Compound, Space group, Case, experiment, Functional, Remark, Result
BiCs2Na2, R-3m, (01-18) surface plane, -, r²SCAN+rVV10, -, surface energy 0.19 J/m2
InKSb4, Pnma, (001) surface plane, -, r²SCAN+rVV10, may be polar, surface energy 0.52 J/m2
Zr2GeN, P63/mmc, interstitial F, -, r²SCAN, -, binding energy of one added F atom 2.63 eV; volume that one added F atom takes up 9.9 Å³; change of the cell's net moment with one F atom added 0.00 μB
CuHgTe2, I-42d, (110) surface, -, r²SCAN+rVV10, -, work function 5.36 eV
AsPt, P63/mmc, -, -, r²SCAN, -, formation energy -0.26 eV/atom
Mg3S4Zn, P3m1, -, -, r²SCAN, -, calculated band gap 3.31 eV
In2Pt2Sc, P-3m1, -, -, r²SCAN+rVV10, -, shear modulus 52 GPa; Young's modulus 139 GPa
O4PtS, C2/c, -, -, "derived from HSE06, and from the study of doping limits (r²SCAN, against HSE06's band edges)", -, span between the two doping limits 2.59 eV
MgNa2O4Si, Pc, -, -, G0W0 from r²SCAN, -, calculated least direct gap by G0W0 with spin-orbit coupling 7.52 eV; calculated excess of the least direct gap over the band gap by G0W0 with spin-orbit coupling 0.12 eV
As5SeY6, C2/m, -, -, r²SCAN, -, volume 24.6 Å³/atom
Cu8SnGe7O8N8, Cm, -, -, r²SCANh, -, calculated band gap with spin-orbit coupling 1.82 eV; density 5.29 g/cm³; energy above competing phases 118 meV/atom
NiSc2Si, Amm2, -, -, r²SCAN+rVV10, -, bulk modulus 102 GPa
filled skutterudite LaOs4Sb12, -, (100) surface plane, -, r²SCAN+rVV10, -, surface energy 1.20 J/m2
Au3I8K3, C2/c, -, -, r²SCAN+rVV10, -, net magnetic moment 0.00 μB/atom
AgO8Ta3, Ibam, -, -, r²SCAN, -, electronic permittivity by r2SCAN 5.78
NNd3Zn, Pnma, (010) surface plane, -, "the study of a molecule's splitting in DFT (r²SCAN, on a path from the gas that only a learned potential relaxed)", on the Nd side of (010), barrier to splitting gaseous H2 in r2SCAN 0 eV
Lu3Ga5O12, Ia-3d, start: r²SCAN, "optical gap 5.53 eV (295 K, absorption onset)", GW (G0W0 from r²SCAN), -, calculated band gap 5.89 eV
Mg5Sr, P6/mmm, (10-11) surface plane, -, r²SCAN, -, surface energy 0.76 J/m2
CoAl7Ru8O32, P-1, -, -, HSE, -, calculated band gap 1.69 eV
RhPd7, R-3m, -, -, r²SCAN, -, shear modulus 65 GPa; Young's modulus 175 GPa
N2UZr, R-3m, -, -, r²SCAN, -, density 11.11 g/cm³; energy above competing phases -27 meV/atom; cohesive energy 6.97 eV/atom; states at Fermi level 0.37 per eV per atom
Ag5La2Mg5, Pmmm, "neutral La vacancy (V_{La}), La-rich", -, r²SCAN, -, formation energy 2.97 eV
Ni8Si2P, C2/m, "(111) surface, no spin", -, r²SCAN, perhaps lowered by a distortion, surface energy 2.15 J/m2
BiSb7Te12, C2/m, Zn substitutional on Bi (Zn_{Bi}), -, a hydrogen-like model (on r²SCAN+rVV10's band mass), a hydrogen-like estimate, "defect's acceptor level, above the valence-band top 0.00 eV; defect's deepest level, from the nearer band edge 0.00 eV"